K2TeCl6 in P21/c by MACE-MPA-0 (machine-learned potential) → volume per atom 33.0 Å^3/atom [experiment: K2TeCl6 (Fm-3m): volume 28.96 Å³/atom (diffraction)]
In2AlSb2As in P3m1, #156 by SevenNet-0 (machine-learned potential) → C44 12.97 GPa, ν_H 0.354, Vickers hardness H_V from an empirical formula 2.068 GPa, speed of sound (longitudinal, polycrystalline) 3.500 km/s, isotropic aggregate V_S 1.663 km/s, elastic-constant Debye temperature T_D 175.2 K
ordered Mg0.5Cd0.5Co2O3 in P3m1, #156, +1.5% biaxial strain in the (0001) plane by PBE → volume per atom 12.8 Å^3/atom
Ti2TaWCo8 in R3m, #160, +2% biaxial strain in the (0001) plane by PBE → volume per atom 12.6 Å^3/atom
BaSrCaMgSi2O8 in P3m1, #156 by GLLB-SC → calculated lowest direct band-gap energy E_dir 8.448 eV
wurtzite CdS in P63mc by r²SCAN+D3(BJ) → volume per atom 25.0 Å^3/atom [experiment: volume 25.12 Å³/atom (diffraction)]
rock-salt LaAs, +0.5% uniaxial strain along [110] by optB88-vdW → lowest zone-centre optic mode frequency (negative when imaginary) 127.7 cm⁻¹
Zr3Co3Ge2Si in P-6, #174 by PET-OMat-S (machine-learned potential) → C44 110.3 GPa, ν_H 0.299, speed of sound (longitudinal, polycrystalline) 5.805 km/s, isotropic aggregate V_S 3.108 km/s, elastic-constant Debye temperature T_D 415.9 K
ordered BaZr0.5Ti0.5O3 in P4/mmm, #123 by PBE+U → volume per atom 14.2 Å^3/atom
ordered Hf2Al0.5Ga0.5 in I422, #97 by PBE → volume per atom 20.2 Å^3/atom
GeSe2 in P3221, #154 by PBE+D3(BJ) → calculated band gap 0.84 eV [experiment: GeSe2 (amorphous): optical gap 2.24 eV (298 K, approximate)]
Lu2CoIn3 in P63/mmc, #194, +1.2% uniaxial strain along [0001] by PBEsol → lattice parameter a 5.731 Å, c-axis length 8.751 Å, ρ 10.05 g cm⁻³, mean NN distance 2.871 Å, distance from indium to the closest atom in its first coordination shell 2.733 Å, maximum distance from In to its first-shell neighbors 3.336 Å